DFT results

Q: What does revTPSS give for WMo₃Ge₄Si₄ in P4mm?
A: The average DOS within approximately ±0.4 eV of the Fermi level is 0.186 states/eV per atom.

Q: What does PBE+D3(BJ) give for a 2D form of SbNbTe₄ in Pmn2₁ (1 ML)?
A: The average DOS within approximately ±0.2 eV of the Fermi level is 0.548 states/eV per atom.

When HfO2 (P21/c) is measured, the volume is 11.53 Å³/atom (diffraction).
Task: estimate the PBE+D3(BJ) result for hafnium oxide in P3̄m1.
Answer: mean atomic volume 13.9 Å^3/atom

Experiment gives Mg3P2 (cubic, anti-Mn2O3 type, Ia-3) a density of 2.06 g/cm³.
Task: estimate the DFT-PBEsol result for magnesium phosphide in P3̄m1.
Answer: lattice parameter along the a axis 4.137 Å, c-axis length 6.481 Å, ρ_calc 2.332 g/cm³, mean nearest-neighbour distance 2.579 Å and separation of the closest pair of atoms 2.518 Å

Q: What does DFT (LDA) give for Pd₆ZnHg in P6̄m2?
A: The ω_max(Γ) of the simulation cell is 226.3 cm^-1 and the mixing enthalpy with respect to P63/mmc Pd₃Zn and P63/mmc Pd₃Hg is 19.56 meV per atom.

Task: estimate the DFT-PBE result for Br_O (site 3 of 4) in Re₂MoO₉ in Cmmm (on 1 of 18 sublattice sites).
Answer: lattice parameter along the a axis 7.351 Å, lattice constant b 12.84 Å, c-axis length 4.031 Å, mean dopant-site bond length (CN = 2) 2.269 Å and relative variation of the volume per atom 5.994 %

Q: What does DFT (LDA) give for ZrMoN₂(112̄0) in P6̄m2 (d_slab = 7.4 Å)?
A: The average DOS within approximately ±0.2 eV of the Fermi level is 0.716 states/eV per atom.

Task: estimate the SevenNet-0+D3(BJ) (machine-learned potential) result for MgZnO2 in P3m1.
Answer: mean atomic volume 12.0 Å^3/atom